DFT results

BaCaF2 (R-3m) (-0.8% uniaxial strain along [11-20]) was studied in LDA (VWN), where its calculated bandgap equals 0.00 eV.
Within DD-r²SCANH, CdGeBr6 (R-3) (at the lattice parameters of CdSiBr6) is found to have a calculated bandgap of 2.00 eV.
Pt2HfMgSr (I-4m2) was studied in optB86b-vdW, where its formation energy per atom equals -0.83 eV/atom.
Within r2SCAN meta-GGA, MgCd5S6 (C2/m) is found to have a formation energy per atom of -0.90 eV/atom.
Within r²SCAN-L, Ag4Cu4Ge (I4/mmm) is found to have a near-Fermi-level density of states (DOS, window half-width ≈ 0.4 eV) of 0.284 states/eV per atom.
Within DFT-LDA, MoZrTiSi6 (P2) (remark: doubtful: it includes the strain energy of another functional's geometry) is found to have a formation energy per atom of -0.60 eV/atom.
Within r²SCAN+rVV10, half-Heusler NiVSb (P = 2.5 GPa) is found to have a near-Fermi-level density of states (DOS, window half-width ≈ 0.2 eV) of 0.755 states/eV per atom, an average v_F of 1.284 10⁵ m/s, a spin polarisation of the electronic states near the Fermi level of 99.18 % and a largest atomic spin magnetic moment of 1.956 μ_B.
CuW2 (P-3m1) was studied in HISS+SOC, where its near-Fermi-level density of states (DOS, window half-width ≈ 0.2 eV) equals 0.565 states/eV per atom and its average v_F equals 4.712 10⁵ m/s.
delta-GaSe (under uniaxial strain of +2% in the [1-100] direction, other dimensions fixed) was studied in rVV10, where its strain energy equals 2.674 meV per atom and its uniaxial normal stress (compression negative) equals 1.638 GPa.
Within TM, Ti4CuAl3 (P4/mmm) is found to have a near-Fermi-level density of states (DOS, window half-width ≈ 0.2 eV) of 0.803 states/eV per atom.
Experiment gives SrY2O4 (Pnma) a volume of 14.58 Å³/atom (diffraction). SrY2O4 (Fd-3m) was studied in DFT-LDA, where its average volume per atom equals 15.9 Å^3/atom.
Within r2SCAN meta-GGA, ScZn2SbS5O (P1) is found to have an average volume per atom of 18.7 Å^3/atom.
Ag8CuNi (Cmmm) (+3% biaxial strain in the (001) plane) was studied in EAM (force field), where its average volume per atom equals 16.5 Å^3/atom.
Within SCAN, SrFI (P4/nmm) (remark: doubtful: it includes the strain energy of another functional's geometry) is found to have a formation energy per atom of -3.21 eV/atom.
RbAuS (Cmcm) (on the lattice of KAuS) was studied in HSE06 hybrid DFT (remark: doubtful: it relaxed to a cell whose proportions differ from the given one's by over 8%), where its calculated bandgap equals 3.07 eV.
BiCa2NaO (P4/mmm) was studied in DFT (PBEsol) (remark: doubtful), where its ε(0) equals 26.8.
Within DFT (PBEsol), KCl2 (C2/m) is found to have a mean clamped-ion dielectric constant of 3.074 and a static refractive index n(0) averaged over directions of 1.753.
Within MACE-MPA-0 (machine-learned potential), NbSr2O4 (I4/mmm) (ε_[110] = -1%, uniaxial) is found to have an average volume per atom of 15.0 Å^3/atom.
TaV2MoC4 (Pmm2) was studied in PET-OMAD-S (machine-learned potential), where its formation energy per atom equals -0.40 eV/atom.
Within r2SCAN meta-GGA, CdIn4P4Se (R3m) is found to have a lowest zone-center optical phonon frequency (negative if imaginary) of 32.70 cm-1.
Within DFT (PBEsol), Y2Se2Te (Immm) is found to have an ε(0) of 16.6.
Within r2SCAN meta-GGA, Cu2SiSe2Te (Imm2) (at the lattice parameters of Cu2GeSe2Te) is found to have a ⟨d_NN⟩ of 2.392 Å and an average distance from the Si site to its 4 nearest neighbors of 2.459 Å.
ordered RbIBr0.5Cl0.5 (Cm) was studied in r2SCAN meta-GGA (remark: without LO-TO splitting), where its maximum zone-center phonon frequency (no LO-TO splitting) equals 184 cm-1.
CrTe2 (Pa-3) was studied in HISS (remark: doubtful), where its average volume per atom equals 27.1 Å^3/atom.
Tl3AgAs2Se2 (P-4m2) was studied in r2SCAN meta-GGA, where its lowest zone-center optical phonon frequency (negative if imaginary) equals 23.14 cm-1.
Within rVV10, OF2 (I41/amd) (P = 1 GPa) is found to have a lowest zone-center optical phonon frequency (negative if imaginary) of 28.53 cm-1.
Within DFT (PBEsol), ordered Rb0.75K0.25BrF (Amm2) is found to have a mean clamped-ion dielectric constant of 2.857 and a static refractive index n(0) averaged over directions of 1.690.
Within OFR2, W3Mo (Pm-3n) is found to have a formation energy per atom of 0.12 eV/atom.
In4NP2As (Amm2) was studied in DFT (PBEsol) (remark: without LO-TO splitting), where its maximum zone-center phonon frequency (no LO-TO splitting) equals 440 cm-1.
Within DD-RSH-CAM, YAcNa2Te4 (P2/m) is found to have a calculated bandgap of 2.44 eV.
Within TM, ScIn5N6 (P3m1) is found to have an average volume per atom of 15.4 Å^3/atom.
stannite SnHgCu2S4 ((001)-plane biaxial strain: -1.5%) was studied in r2SCAN meta-GGA, where its average volume per atom equals 21.1 Å^3/atom.